First-principles data

| formula | symmetry | system | method | atomic volume [Å³ per atom] | expt. |
|---|---|---|---|---|---|
| Hg2Zn2SSeTe2 | Fmm2, #42 | - | PET-OMAD-S (machine-learned potential) | 27.3 | - |
| Mg6GeO8 | Fm-3m, #225 | -4.5% biaxial strain in the (001) plane | PET-OMAD-S (machine-learned potential) | 9.4 | - |
| NiFe2W | I4/mmm, #139 | - | r2SCAN meta-GGA | 12.1 | - |
| Li2TeI6 | R-3, #148 | - | r2SCAN+D3(BJ) | 35.0 | - |
| CdMgNa2As2 | P-4m2, #115 | - | DFT (PBEsol) | 22.9 | - |
| YZr2Au | P4mm | - | HSE06 hybrid DFT | 23.8 | - |
| In3ScO6 | R3, #146 | - | r2SCAN meta-GGA | 12.5 | - |
| Ti4MoV3C4 | R3m | - | PET-OMAD-S (machine-learned potential) | 11.9 | - |
| Ga3InP2As2 | P3m1, #156 | at 2 GPa | r2SCAN meta-GGA | 22.3 | - |
| V2HfBaO8 | P-3m1, #164 | - | HSE06 hybrid DFT | 16.6 | - |
| Pt2Ta2HfS10 | C2/m, #12 | +0.75% biaxial strain in the (100) plane | r2SCAN+D3(BJ) | 20.3 | - |
| MgPb2S3 | Immm | - | r2SCAN+rVV10 | 23.3 | - |
| Be4Se3O | Amm2, #38 | - | DFT (PBEsol) | 14.6 | - |
| AlZn3Rh4 | I4/mmm, #139 | - | SevenNet-l3i5 (machine-learned potential) | 13.9 | - |
| CuNb2Si2 | Immm, #71 | - | HISS | 14.3 | - |
| WC-type ZrS | P-6m2, #187 | -1% biaxial strain in the (10-10) plane | HISS | 17.3 | unstrained ZrS (P4/nmm): volume = 19.88 Å³/atom (diffraction) |